Simulation summary

1. ordered CdSe0.5Te0.5 (space group P3m1), neutral vacant tellurium site, 36-atom simulation cell, with respect to the elemental phases: PET-OMat-S (machine-learned potential) formation enthalpy 2.13 eV
2. Mo2WS3Se3 (space group Cm): SevenNet-l3i5+D3(BJ) (machine-learned potential) (remark: without LO-TO splitting) top zone-centre optical mode 420 cm^-1
3. M'-YTaO4 (space group P2/c), N substituting for O (3-fold site), 1 in 16: DFT (PBEsol) (remark: doubtful) largest local magnetic moment (spin contribution) 0.475 μB
4. SnGe2SeTe2 (space group P3m1), sulfur substitutional on selenium, 1 out of 4: LAK (remark: doubtful: it includes the strain energy of another functional's geometry) energy of substitution -0.11 eV
5. ZrHf2S5Te (space group Cm), nanosheet, number of layers: 2: DFT (LDA) calculated energy band gap 0.00 eV
6. SnGeSeTe (space group R3m): DFT (PBEsol) unit-cell parameter a 4.181 Å, c lattice constant 20.90 Å, density 6.264 g/cm^3, average nearest-neighbor distance 2.852 Å, shortest nearest-neighbor distance 2.851 Å
7. Mg3AlCd3 (space group Cm): optB86b-vdW density of states within about 0.4 eV of the Fermi energy 0.367 states/eV per atom
8. 2H-moly disulfide (space group P6_3/mmc), neutral native sulfur interstitial, 24-site supercell, μ_Mo at the Mo-rich limit: PBE+D3(BJ) (remark: doubtful: the cells may differ in a second way, such as a distortion that only some of them made, so their differences needn't come from the stated change) formation enthalpy 4.25 eV
9. ordered In0.8Al0.2P(100) surface (space group I-4), film 4.6 angstroms in thickness: PBE+D3(BJ) (remark: doubtful: it includes the strain energy of another functional's geometry) surface formation energy 1.11 J/m2
10. SnCd2SSe2 (space group P3m1): DFT (r2SCAN) unit-cell parameter a 4.057 Å, c lattice constant 9.874 Å
11. ordered In0.75Ga0.25Te (space group Pm), nanosheet, number of layers: 3: DFT (LDA) electron effective mass m* 0.12 m_e
12. MgCdS2 (space group P3m1), (11-20) surface, 12.2 Å film: DFT (PBEsol) electron affinity (EA) 4.00 eV
13. rhombohedral perovskite lanthanum orthochromite: DFT (PBE) calculated largest energy gap near the Fermi level 1.460 eV, calculated electronic gap between occupied and empty levels 1.460 eV [observed: LaCrO3 (orthorhombic, Pnma): optical gap 3.4 eV (optical measurement)]
14. MnFe2 (space group Fmmm): DFT (PBE) density of states within about 0.2 eV of the Fermi energy 1.163 states/eV per atom, Fermi-surface average of vF 2.976 10⁵ m/s, DOS spin polarization near EF 48.42 %, largest local magnetic moment (spin contribution) 2.146 μB
15. Hf5ZrN6 (space group C2/m): DFT (PBEsol) formation energy per atom -2.17 eV per atom
16. ordered WS1.5Se0.5 (space group Cm), nanosheet, 1-layer-thick film: hybrid DFT (HSE06) (remark: doubtful) IP 5.71 eV
17. ordered TaSe1.5S0.5, nanosheet: DFT (PBEsol) average nearest-neighbor distance 2.513 Å, vertical distance between the top and bottom atoms 3.480 Å, unit-cell parameter a 6.767 Å, b-axis length 11.78 Å, average distance from S to its 3 nearest neighbors 2.443 Å, average distance from Se to its 3 nearest neighbors 2.594 Å
18. zinc-blende hafnium(IV) carbide: HSE06@PBE calculated direct gap Eg,dir 0.883 eV
19. wurtzite zinc monoxide(10-10) surface (space group P6_3mc), film 8.5 angstroms in thickness: PBE+D4 IP 5.90 eV [observed: ionisation energy 7.82 eV ((10-10) face)]
20. NiPtGe2(010) surface (space group Pmc2_1), film 11.9 angstroms in thickness: DFT (LDA) density of states within about 0.2 eV of the Fermi energy 0.496 states/eV per atom
21. NiPdSi2 (space group Pmn2_1), neutral vacant nickel site, cell size N_atoms = 32: DFT (PBEsol) density of states within about 0.4 eV of the Fermi energy 0.287 states/eV per atom
22. CuFe(110) surface (space group P4/mmm), film 3.5 angstroms in thickness: RPBE magnetic moment per atom 1.44 μB/atom
23. Cs2SnCl6 (cesium chlorostannate) (space group Fm-3m), (111) surface, film 11.5 angstroms in thickness: revPBE electron affinity (EA) 3.85 eV
24. ordered AlP0.75As0.25 (space group Amm2), mercury substitutional on aluminum (next to 1 As and 3 P), 1 out of 16: DFT (LDA) (remark: doubtful: it includes the strain energy of another functional's geometry) energy of substitution 2.24 eV